When ordered W0.5Mo0.5S1.75Se0.25 (P3m1, No. 156) ((0001) in-plane biaxial strain of -1.5%, no out-of-plane cell relaxation) is calculated with PBE+D3(BJ), the mean electron mass is 0.50 m_e. We ran HSE06@PBE on WO3 (Pm-3m, No. 221) and found that its theoretical smallest direct gap is 3.157 eV. In experiments on WO3 (P21/c), the smallest direct gap is 3.5 eV (direct optical gap, photoelectrochemical). When Zr2HfO6 (P-3m1, No. 164) (under 8 GPa) is calculated with GW (G₀W₀@PBE), the theoretical smallest direct gap is 5.188 eV. We ran PW91 on GeSb2S4 (R3m, No. 160) (ε_[0001] = -0.5%, uniaxial) (remark: doubtful: the gap is so narrow that the bands may be crossed or inverted) and found that its theoretical smallest direct gap is 0.193 eV. When InGa5P6 (P3m1, No. 156) is calculated with r²SCAN, the hole mass (harmonic mean over directions) is 0.315 m_e. We ran PBE+D3(BJ) on In4Se3S (P3m1) (-2.4% biaxial strain in the (0001) plane) and found that its lattice constant a is 3.903 Å, its lattice constant c is 16.78 Å, its density is 5.463 g/cm³, its mean distance to the nearest neighbour is 2.609 Å, its shortest distance from Se to its first shell of neighbours is 2.630 Å and its longest distance from Se to its first shell of neighbours is 2.633 Å. When Sn3Si2Ge5 (R3m) (-0.8% uniaxial strain along [0001]) is calculated with GGA-PBE, the density of states within about 0.2 eV of the Fermi level is 0.069 states/eV per atom, the energy relative to the unstrained cell is 0.563 meV/atom and the uniaxial stress, positive in tension is -0.827 GPa. When a 2D sheet of SnSb2Te4 is calculated with GGA-PBEsol, the mean distance to the nearest neighbour is 3.039 Å, the height between the outermost atoms is 11.02 Å, the lattice constant a is 4.291 Å and the mean distance from the Sn site to its 6 nearest neighbours is 3.116 Å. When ordered Ta0.25Nb0.75C (Pmm2, No. 25) (biaxially strained by +1.2% in the (100) plane) is calculated with PET-MAD-S 1.6 (machine-learned potential), the energy relative to the unstrained cell is 5.699 meV/atom and the mean in-plane stress, positive in tension is 6.463 GPa. We ran r²SCAN on CsBr (Fm-3m, No. 225) (same cell size and shape as CsCl) and found that its theoretical band gap is 5.23 eV. Experimentally, unstrained CsBr (Pm-3m) has a band gap of 7.3 eV. When Ti3Mo3Al2C4 (P3m1) is calculated with PET-OMat-S (machine-learned potential) (remark: without LO-TO splitting), the top optical phonon is 653 cm-1. When BiNaTe2 (I4_1/amd, No. 141) ([110]–[001] shear strain: +6.75%) is calculated with GGA-PBEsol (remark: doubtful: the cells may differ in a second way, such as a distortion that only some of them made, so their differences needn't come from the stated change), the energy relative to the unstrained cell is 3.605 meV/atom and the shear stress is 0.624 GPa. We ran GGA-PBEsol on NbVO4 (Cmmm, No. 65) ((001) in-plane biaxial strain of +1.6%, no out-of-plane cell relaxation) and found that its mean distance to the nearest neighbour is 1.995 Å, its shortest distance from Nb to its first shell of neighbours is 2.012 Å and its longest distance from Nb to its first shell of neighbours is 2.022 Å. When InBN2 (Pmma, No. 51) is calculated with HSE06@PBE, the theoretical band gap is 1.29 eV. We ran WC+U on rutile-type VF2 ((001) in-plane biaxial strain of +1%, no out-of-plane cell relaxation) and found that its largest spin moment on one atom is 2.476 μB. When ScLiN2F2 (P2_1/c, No. 14) is calculated with GGA-PBEsol, the energy of formation is -1.94 eV/atom.